DFT results

PET-MAD-S 1.6 (machine-learned potential) predicts that SnCu₂Ag (Pm) (+1.6% axial strain in the [010] direction) has a volume of 16 Å3/atom. revPBE gives TiHfB₂ (Pmc2₁) (+2% axial strain in the [100] direction) a volume of 12 Å3/atom. rSCAN gives rock-salt cadmium telluride (Fm-3m) a volume of 28 Å3/atom. Experiment gives CdTe (F-43m) a volume of 34.01 Å³/atom (diffraction). DFT-PBE gives NiFeB₂ (Amm2) (biaxially strained by -1.5% in the (001) plane) a volume of 8 Å3/atom. DFT-PBE gives MoTi₂C₂Si (P6₃mc) a volume of 12 Å3/atom. vdW-DF-cx predicts that GaGe (F-43m) has a volume of 24 Å3/atom. DFT-PBEsol predicts that Pb₃S₂Se (P-3m1) (-0.75% axial strain in the [0001] direction) has a volume of 27 Å3/atom. PET-OMat-S+D3(BJ) (machine-learned potential) gives AlBN₂ (Pmm2) (at 2 GPa) a volume of 11 Å3/atom. DFT-PBE predicts that WReO6 (P4/mmm) (at 9 GPa) has a volume of 13 Å3/atom. MACE-MPA-0 (machine-learned potential) gives TiNbO4 (I-4m2) (at 2.5 GPa) a volume of 12 Å3/atom. rev-vdW-DF2 gives Mn₄SeTe₃ (P4mm) (biaxially strained by -0.5% in the (001) plane) a volume of 25 Å3/atom. DFT-PBEsol predicts that Y₂InGaN₄ (P2/m) has a volume of 13 Å3/atom. DFT-PBEsol predicts that GaTiLa₂O₆ (P4/mmm) (at 10 GPa) has a volume of 11 Å3/atom. revTPSS predicts that SiGe (P6₃/mmc) has a volume of 18 Å3/atom. LAK predicts that TiHfB₄ (P6/mmm) (+1.2% axial strain in the [0001] direction) has a volume of 9 Å3/atom. MACE-MPA-0 (machine-learned potential) predicts that FeAg (R-3m) has a volume of 15 Å3/atom. DFT-PBEsol predicts that NaCrO2 (C2/m) has a volume of 10 Å3/atom. DFT-PBE gives HgS (P63mc) a volume of 27 Å3/atom. Experiment gives HgS (F-43m) a volume of 25.05 Å³/atom (diffraction). DFT-PBEsol gives Al₄Sb₃As (P-43m) a volume of 28 Å3/atom. DFT-PBE gives gamma-germanium nitride a volume of 10 Å3/atom. DFT (LDA) gives Cu₂LiP₂ (I4/mmm) (+2.4% axial strain in the [001] direction) a volume of 14 Å3/atom. Experiment gives unstrained Cu2LiP2 (I4/mmm) a volume of 14.43 Å³/atom (diffraction). SevenNet-0 (machine-learned potential) gives Hf₈C₃N₃ (C2/m) (C2/m chemical order, 67% hetero-pairs) a volume of 14 Å3/atom. DFT-r2SCAN predicts that Zr₃N₂O₃ (Cmc2₁) has a volume of 14 Å3/atom. DFT-PBEsol gives SnSiO4 (R-3m) (at 2 GPa) a volume of 22 Å3/atom. DFT-r2SCAN predicts that bcc Fe (Im-3m) has a volume of 12 Å3/atom. Experimentally, it has a volume of 11.70 Å³/atom (8 K, diffraction). DFT-PBE gives Al₂GaP₃ (Cm) a volume of 21 Å3/atom. DFT-r2SCAN gives YScO3 (P3m1) (at 4.5 GPa) a volume of 12 Å3/atom. DFT-PBE gives Cd₂Cu₂N (P4/mmm) a volume of 16 Å3/atom. MACE-MPA-0 (machine-learned potential) predicts that TlIn₃SbBi₃ (Amm2) (biaxially strained by +3% in the (001) plane) has a volume of 32 Å3/atom. DFT-r2SCAN gives Cr₄CN₃ (Pm-3m) (at 7.5 GPa) (remark: doubtful) a volume of 9 Å3/atom. DFT-PBE predicts that Al₆GaAs₆Sb (R3m) (biaxially strained by -1.5% in the (0001) plane) has a volume of 24 Å3/atom. PW91 gives GaAl4P5 (I-4m2) a volume of 21 Å3/atom.